First-principles data

crystal, symmetry, system, method, remark, result, measured
FeB, Cmcm, "(001) surface, 10.3 Å film", PBE, -, total magnetic moment per atom 0.71 μB per atom, -
ZrOTe, P2_13, -, LDA, -, average volume per atom 17.8 Å³/atom, -
α-gallium(III) oxide, R-3c, "neutral vacancy on the oxygen sublattice, supercell of 40 atoms, under oxygen-rich conditions", r2SCAN, -, defect formation energy 5.23 eV, -
ilmenite-type magnesium metagermanate, -, -, PBE, -, εs 11.4, "MgGeO3 (Pbca): static permittivity = 6.8 (polycrystal, microwave dielectric measurement)"
Cu5Al, C2/m, "(100) surface plane, 19.0 Å slab", PBE, doubtful, D(E) averaged from about 0.2 eV below to about 0.2 eV above EF 0.303 states/eV per atom, -
FeW3, Fm-3m, -, PBEsol, -, D(E) averaged from about 0.2 eV below to about 0.2 eV above EF 0.610 states/eV per atom; average Fermi velocity 3.008 10⁵ m/s; spin polarisation near the Fermi level 21.65 %; VRH shear modulus G 118.5 GPa; E_VRH 312.6 GPa; elastic stiffness c11 411.5 GPa, -
α-NaH2N, Fddd, "neutral native nitrogen interstitial, 32-atom supercell, elemental reference states", AM05, doubtful: it includes the strain energy of another functional's geometry, defect formation energy 1.73 eV, -
MgZn4S4O, Imm2, -, PBEsol, -, hole conductivity effective mass (directional harmonic mean) 0.562 m0; VRH shear modulus G 32.77 GPa; E_VRH 86.81 GPa; max. Γ phonon freq. (computed cell) 454.8 cm^-1; mixing energy relative to MgZn4O5 and MgZn4S5 in the Imm2 structure -7.551 meV per atom; Voigt-Reuss-Hill Poisson ratio ν_VRH 0.325, -
Mg3Lu, -, "(111) slab, thickness of about 10 Å, with substitution of the outermost Lu by Y", revPBE, -, D(E) averaged from about 0.2 eV below to about 0.2 eV above EF 0.747 states/eV per atom, -
rutile germania, P4_2/mnm, "(101) surface plane, 7.3 Å slab", HSE06@PBE, -, ionization potential 8.62 eV, -
GaAl3, Cmmm, "Si substituting for Al (next to 8 Al and 4 Ga), 1 in 24", PBEsol, -, D(E) averaged from about 0.4 eV below to about 0.4 eV above EF 0.393 states/eV per atom, -
Al5P2As3, Cm, -, LAK, -, calculated largest spacing between adjacent energy levels near the Fermi level 2.054 eV; calculated HOMO-LUMO gap 2.054 eV, -